Q: What does CAM-B3LYP give for KSi2P3 in C2/c (on the r2SCAN structure)?
A: The calculated smallest direct gap is 4.56 eV.

Q: What does HSEsol give for LiCu3TiS4 in P-43m, No. 215?
A: The calculated smallest direct gap is 3.07 eV.

Task: estimate the G₀W₀@r2SCAN result for spinel HgCr2S4 (r²SCAN-relaxed geometry).
Answer: calculated smallest direct gap 1.28 eV
Measurements on HgCr2S4 (Fd-3m) find an optical gap of 1.4 eV (spinel, 298 K).

Task: estimate the rev-vdW-DF2 result for cubic pyrochlore AgSbO3.
Answer: calculated smallest direct gap 0.15 eV
As measured, it has a band gap of 2.3 eV (powder, spectroscopic ellipsometry).

Q: What does evGW0 give for orthorhombic PbBr2 (r2SCAN+rVV10 optimized structure)?
A: The calculated smallest direct gap is 4.92 eV.
In experiments on PbBr2 (Pnma), the band gap is 4.23 eV (from exciton spectrum).

Q: What does CAM-B3LYP give for marcasite-type RuSb2 (r²SCAN-relaxed geometry)?
A: The calculated smallest direct gap is 3.30 eV.
Experiment gives it a smallest direct gap of 0.79 eV (orthorhombic marcasite-type, single crystal, along c, infrared reflectivity).

Task: estimate the PBE0 result for SbTeI in C2/m.
Answer: calculated smallest direct gap 2.31 eV

Q: What does B3LYP give for α-TeO2?
A: The calculated smallest direct gap is 4.47 eV.
Experiment gives it a smallest direct gap of 3.79 eV (alpha-TeO2 (paratellurite), powder, diffuse reflectance spectroscopy).

Task: estimate the r2SCAN result for Bi2O2Se in I4/mmm, No. 139.
Answer: calculated smallest direct gap 1.77 eV

Task: estimate the CAM-B3LYP result for 1:2 ordered perovskite Ba3MgTa2O9 (r²SCAN-relaxed geometry).
Answer: calculated smallest direct gap 8.21 eV

Q: What does revPBE give for perite PbBiO2Cl?
A: The calculated smallest direct gap is 2.31 eV.
In the lab, it shows an optical gap of 2.45 eV (at an unstated temperature, by diffuse reflectance, on a powder).

Q: What does HSE06 give for wurtz-stannite Li2CdGeS4?
A: The calculated smallest direct gap is 3.47 eV.
Experimentally, it has a band gap of 3.1 eV (powder, diffuse reflectance).

Q: What does HSE06 give for α-NaVO3 in C2/c, No. 15?
A: The calculated smallest direct gap is 5.06 eV.
In experiments on NaVO3 (C2/c), the band gap is 3.1 eV (powder, 295 K, diffuse reflectance).

Task: estimate the G₀W₀@HSE06 result for cubic perovskite BaSnO3 (r²SCAN-relaxed geometry).
Answer: calculated smallest direct gap 3.86 eV
Measurements on BaSnO3 (Pm-3m) find a smallest direct gap of 3.5 eV (cubic perovskite, approximate).

Q: What does CAM-B3LYP give for demicheleite-(Cl) (BiSCl) in Pnma, No. 62 (r2SCAN+rVV10 optimized structure)?
A: The calculated smallest direct gap is 5.22 eV.
Experiment gives it a band gap of 1.89 eV (SbSI type).

Task: estimate the r2SCANh result for CeRu4P12 in Im-3, No. 204 (r²SCAN-relaxed geometry).
Answer: calculated smallest direct gap 0.59 eV
In the lab, CeRu4P12 (Im-3) shows a band gap of 0.08 eV (filled skutterudite, NMR).

Q: What does r2SCAN0 give for alpha-Na2B4O7 in P-1?
A: The calculated smallest direct gap is 7.56 eV.

Q: What does B3LYP give for spinel CdIn2O4?
A: The calculated smallest direct gap is 2.77 eV.

Q: What does r2SCAN0 give for Cs3Nb2AsSe11 in Cc, No. 9?
A: The calculated smallest direct gap is 2.97 eV.

Task: estimate the G₀W₀@PBE result for Sn2P2Se6 in P21/c, No. 14 (r2SCAN+rVV10 optimized structure).
Answer: calculated smallest direct gap 1.99 eV
Experimentally, it has a band gap of 1.73 eV (single crystal).

Q: What does G₀W₀@r2SCAN, plus r2SCAN's shift by spin-orbit coupling give for Ba5(BO3)3F in Pnma, No. 62 (r²SCAN-relaxed geometry)?
A: The calculated smallest direct gap is 6.62 eV.
Experiment gives it an optical gap of 5.42 eV (orthorhombic, Sr5(BO3)3F type, single crystal, 80 K, optical absorption).

Task: estimate the r2SCANh result for delafossite CuAlO2 in R-3m, No. 166.
Answer: calculated smallest direct gap 3.67 eV

Task: estimate the HSE06+D3 result for carlinite (Tl2S).
Answer: calculated smallest direct gap 1.40 eV
Measurements on Tl2S (R3) find a band gap of 1.12 eV (anti-CdI2-type superstructure, optical absorption).

Q: What does B3LYP give for orthorhombic Cr7C3?
A: The calculated smallest direct gap is 0.67 eV.

Task: estimate the HISS result for LaCuOSe in P4/nmm, No. 129 (r²SCAN-relaxed geometry).
Answer: calculated smallest direct gap 3.17 eV
In experiments on it, the band gap is 2.8 eV (ZrCuSiAs type).

Task: estimate the r2SCAN0 result for RbCaF3 in Pm-3m.
Answer: calculated smallest direct gap 10.13 eV
Experiment gives it a band gap of 10.8 eV (perovskite, impurity luminescence excitation spectrum).

Q: What does B3LYP give for MgIn2S4 in Imma, No. 74?
A: The calculated smallest direct gap is 2.01 eV.

Task: estimate the HSE06, corrected for spin-orbit coupling result for K2Te in Fm-3m.
Answer: calculated smallest direct gap 2.74 eV

Task: estimate the PBE0 result for Zn2In2S5 in R3m, No. 160 (r2SCAN+rVV10 optimized structure).
Answer: calculated smallest direct gap 1.48 eV
As measured, Zn2In2S5 (R3m) has a band gap of 2.5 eV (IIIa, 300 K, direct, E perpendicular to c, reflection).

Task: estimate the HISS result for CsSbSe2 in P21/c, No. 14 (r2SCAN+rVV10 optimized structure).
Answer: calculated smallest direct gap 2.48 eV

Task: estimate the PBE+D3 result for Cs2CdSn3Se8 in P212121, No. 19.
Answer: calculated smallest direct gap 1.07 eV
When Cs2CdSn3Se8 (P212121) is measured, the band gap is 2.16 eV (orthorhombic).

Task: estimate the MS2 result for RbTi2(PO4)3 in R-3c.
Answer: calculated smallest direct gap 3.13 eV